DFT results

AuAg₂MnS₄ (I4̄2m) (biaxially strained by +1% in the (001) plane) was studied in r2SCAN, where its cell length a equals 5.715 Å, its lattice parameter c equals 10.58 Å, its ρ equals 5.728 g/cm^3, its avg. NN distance rNN equals 2.311 Å, its min. Mn–1NN distance equals 2.201 Å and its maximum distance from Mn to its first-shell neighbors equals 2.201 Å. wurtzite beryllium sulfide (under 1.5 GPa pressure) was studied in r2SCAN, where its cell length a equals 3.419 Å, its lattice parameter c equals 5.639 Å, its ρ equals 2.389 g/cm^3, its avg. NN distance rNN equals 2.098 Å, its min. S–1NN distance equals 2.098 Å and its maximum distance from S to its first-shell neighbors equals 2.108 Å. As measured, BeS (ZnS type, F-43m) at ambient pressure has a density of 2.36 g/cm³. NiCuAl2 (Cm) was studied in PBEsol, where its cell length a equals 8.815 Å, its b-axis lattice constant equals 2.880 Å, its lattice parameter c equals 4.134 Å, its ρ equals 5.888 g/cm^3, its avg. NN distance rNN equals 2.481 Å and its lattice angle β of the conventional cell equals 108.7 deg. D019 Ir₃Mo was studied in r2SCAN, where its cell length a equals 5.503 Å, its lattice parameter c equals 4.387 Å, its ρ equals 19.41 g/cm^3 and its avg. NN distance rNN equals 2.707 Å. In experiments on it, a = 5.487, c = 4.385 Å (polycrystal, X-ray powder diffraction). Within r2SCAN, ZnRu₄La₂Ge₃ (P4̄m2) is found to have a cell length a of 4.353 Å, a lattice parameter c of 9.809 Å, a ρ of 8.625 g/cm^3 and an avg. NN distance rNN of 2.629 Å. Within rVV10, TiZrSe₄ (P2/m) (biaxially strained by +1.5% in the (100) plane) is found to have a cell length a of 6.040 Å, a b-axis lattice constant of 3.763 Å, a lattice parameter c of 6.522 Å, a ρ of 5.097 g/cm^3, an avg. NN distance rNN of 2.637 Å and a min. Zr–1NN distance of 2.715 Å. Al₃Nb₂ (Fdd2) was studied in r2SCAN, where its cell length a equals 9.196 Å, its b-axis lattice constant equals 13.24 Å, its lattice parameter c equals 5.340 Å, its ρ equals 5.449 g/cm^3 and its avg. NN distance rNN equals 2.647 Å. RbAsCl₂F₂ (C2) was studied in PBEsol (remark: doubtful), where its cell length a equals 8.330 Å and its mean nearest-neighbour (NN) separation for fluorine equals 1.755 Å.